Simulation summary

C13H8Br3CuN2O in Pc
functional: r2SCAN+rVV10
volume: 12 Å³ per atom

HfZrNi4Al2 in P-6m2
functional: r²SCAN
volume: 14 Å³ per atom

CaCu2Ga5 in Immm
functional: r²SCAN
volume: 17 Å³ per atom

Sn3Se3S in Cmcm
functional: r2SCAN+rVV10
volume: 27 Å³ per atom

LaTa2Al4 in I4/mmm
functional: r²SCAN
volume: 19 Å³ per atom

C24H26Co in P-1
functional: r2SCAN+rVV10
volume: 9 Å³ per atom

ScTi5Ru6 in Immm
functional: r²SCAN
volume: 15 Å³ per atom

Sc5Pd4Sn in P4/mmm
functional: r²SCAN
volume: 19 Å³ per atom

ZrTiCo4 in F-43m
functional: r²SCAN
volume: 13 Å³ per atom

Mg14InGa in P4/mmm
functional: r²SCAN
volume: 22 Å³ per atom

SrIr2B2 in Fddd
functional: r²SCAN
volume: 15 Å³ per atom
expt.: volume = 15.19 Å³/atom (diffraction)

Li3Pa3HfSe8 in R-3m
functional: r²SCAN
volume: 25 Å³ per atom

SrAg2In4 in Pnma
functional: r²SCAN
volume: 24 Å³ per atom

KMn(CO3)(PO4) in P2_1
functional: r2SCAN+U
volume: 13 Å³ per atom

K6H2ICl3 in C2/m
functional: r2SCAN+rVV10
volume: 31 Å³ per atom

Ca2Pt4Zn3 in Cmce
functional: r²SCAN
volume: 18 Å³ per atom